Computed values

Formula & Symmetry & System & Functional & Result & expt. \\
\hline
Fe₂Co₃Al & P4/mmm, no. 123 & - & r2SCAN & V/N 11.4 A^3/atom & - \\
Cs₂K₅GaAs₂ & C2/m, no. 12 & wavelength: 555, thickness: 200 & r2SCAN & reflectivity difference ΔR between polarisations at λ = 555 nm 9 points & - \\
Ba2CrO4 & Pnma & - & r2SCAN+U & V/N 16.9 A^3/atom & Ba2CrO4 (Pna21): volume = 16.76 Å³/atom (diffraction) \\
HgAsP(112) surface & P4₁2₁2, no. 92 & - & r2SCAN & WF 4.93 eV & - \\
HgSe (mercury selenide) & Cmcm, no. 63 & - & r2SCAN+D4 & magnetization M 0.00 μB/atom & - \\
Zr2Nb3MoB12 & P6/mmm & - & r2SCAN & V/N 9.5 A^3/atom & - \\
HgTe₆ & C2, no. 5 & temperature: 300, carriers: electrons, doping: 19 & strained cells' stresses (r2SCAN+rVV10) & longitudinal elastic modulus (AMSET input) 43 GPa & - \\
BaSr₃In₈Ge₁₅ & R3, no. 146 & temperature: 300 & r2SCAN & r2SCAN Boltzmann-transport lattice thermal conductivity κ_l along the best-conducting direction at 300 K 0.30 W m⁻¹ K⁻¹; average LTC at 300 K excluding isotope scattering, from r2SCAN Boltzmann transport calculations 0.27 W m⁻¹ K⁻¹; four-phonon scattering rate of heat-carrying phonons normalized to their total rate at 300 K (Boltzmann equation, r2SCAN functional) 14.7 %; phonon MFP at 50% of cumulative κ_L at 300 K from the Boltzmann transport equation with r2SCAN 1.7 nm; κ_lat along the a axis at 300 K from the phonon Boltzmann equation in r2SCAN 0.26 W m⁻¹ K⁻¹; b-axis κ_l at T = 300 K obtained by solving the BTE with the r²SCAN functional 0.26 W m⁻¹ K⁻¹ & - \\
MgSeO₄ (magnesium selenate) & Cmcm, no. 63 & - & HSE06 & theoretical bandgap energy 5.18 eV & - \\
Mg₃WO₅ & C2/m, no. 12 & - & r2SCAN+U & magnetization M 0.00 μB/atom & - \\
HfTaMo₂ & Fm-3m, no. 225 & - & r2SCAN & formation enthalpy -0.07 eV atom⁻¹ & - \\
IrTe₂ (iridium ditelluride) & Pnnm, no. 58 & - & vdW-DF-cx & crystal density 10.28 g/cc; formation energy with respect to competing phases 83 meV/atom; DOS at E_F 0.86 per eV per atom & IrTe2 (P-3m1): density = 10.3 g/cm³ (X-ray density) \\
TiVO4 & I41md & - & r2SCAN+U & shear modulus 118 GPa; Young's modulus (Y) 307 GPa & - \\
ScAl₃N₄ & Amm2, no. 38 & - & r2SCAN & crystal density 3.31 g/cc; formation energy with respect to competing phases 201 meV/atom; cohesive energy (E_coh) 5.82 eV atom⁻¹ & - \\
TiNbRu₂ & Cmmm, no. 65 & - & r2SCAN & bulk modulus B_0 240 GPa & - \\
InSnBi & R3m, no. 160 & - & linear response in r2SCAN & λ 1.76 & - \\
K₄ZnSeS₂ & P-1, no. 2 & - & HSE06 & theoretical smallest direct gap 2.75 eV; crystal density 2.38 g/cc; formation energy with respect to competing phases 52 meV/atom & - \\
Mg₂AlSbN₄ & I-4, no. 82 & temperature: 300 & r2SCAN+rVV10 & lattice contribution to the c-axis thermal conductivity at 300 K from Boltzmann transport theory at the r2SCAN level 55.35 W m⁻¹ K⁻¹ & - \\
InAlN₂ & P-4m2, no. 115 & - & r2SCAN & V/N 12.8 A^3/atom & - \\
Sr₂Pb₂CePrCu₃O₁₀ & Cm, no. 8 & - & r2SCAN+U & bulk modulus B_0 110 GPa & - \\
Cs₂BaGeCl₆ & Cm, no. 8 & - & r2SCAN & crystal density 3.34 g/cc; formation energy with respect to competing phases 58 meV/atom; cohesive energy (E_coh) 3.56 eV atom⁻¹ & - \\
RbKPdP₂(010) surface & Cmcm, no. 63 & - & r2SCAN+rVV10 & surface formation energy 0.34 J/m² & - \\
ScO (scandium monoxide) & Fm-3m, no. 225 & - & r2SCAN & V/N 11.0 A^3/atom & - \\
TiWO₄(101) surface & P2₁/m, no. 11 & - & r2SCAN & WF 6.08 eV & - \\